## GeNiPdSi in Pm, +2% isotropic strain within the (100) plane
PBEsol results
lattice parameter along the a axis: 5.351 angstrom
b: 3.521 angstrom
c-axis lattice parameter: 6.034 angstrom
ρ: 7.765 g/cm3
mean nearest-neighbour distance: 2.385 angstrom
shortest center-to-vertex distance in the Ni coordination polyhedron: 2.397 angstrom

## AlAsGaN in P3m1, +1% isotropic strain within the (0001) plane
PBE results
lattice parameter along the a axis: 3.645 angstrom
c-axis lattice parameter: 17.91 angstrom
ρ: 4.487 g/cm3
mean nearest-neighbour distance: 2.107 angstrom
shortest center-to-vertex distance in the As coordination polyhedron: 2.361 angstrom
maximum first-shell bond length around arsenic: 2.517 angstrom

## In₃Pd₅ in Pbam
PBE results
lattice parameter along the a axis: 5.749 angstrom
b: 11.32 angstrom
c-axis lattice parameter: 4.244 angstrom
ρ: 10.53 g/cm3
mean nearest-neighbour distance: 2.769 angstrom
lab value: a = 5.6, b = 11.02, c = 4.239 Å (diffraction, on the paper's own axes)

## manganese selenate in Cmcm, ferromagnetically ordered
r2SCAN results
lattice parameter along the a axis: 5.574 angstrom
b: 8.352 angstrom
c-axis lattice parameter: 6.773 angstrom
ρ: 4.169 g/cm3
mean nearest-neighbour distance: 1.727 angstrom
lab value: MnSeO4 (α, NiSO4 type, Cmcm): density 4.175 g/cm³ (X-ray density)

## Cd₅Ga₃ in Pmmm, +2% isotropic strain within the (010) plane
PBEsol results
lattice parameter along the a axis: 3.040 angstrom
b: 4.078 angstrom
c-axis lattice parameter: 13.25 angstrom
ρ: 7.797 g/cm3
mean nearest-neighbour distance: 3.015 angstrom
shortest center-to-vertex distance in the Ga coordination polyhedron: 2.998 angstrom

## GeSi₅ in Pmma, at a pressure of 4.5 GPa
PBE results
lattice parameter along the a axis: 11.53 angstrom
b: 3.843 angstrom
c-axis lattice parameter: 5.424 angstrom
ρ: 2.944 g/cm3
mean nearest-neighbour distance: 2.340 angstrom
shortest center-to-vertex distance in the Ge coordination polyhedron: 2.378 angstrom

## Na2TaNbSe6 in Fm-3m, at 4 GPa
r2SCAN results
lattice parameter along the a axis: 9.964 angstrom
ρ: 5.329 g/cm3
mean nearest-neighbour distance: 2.694 angstrom
average distance from the Na site to its 12 nearest neighbors: 3.523 angstrom

## O₁₄P₄SrV₂ in P-1
PBE+U results
lattice parameter along the a axis: 4.892 angstrom
b: 7.188 angstrom
c-axis lattice parameter: 8.074 angstrom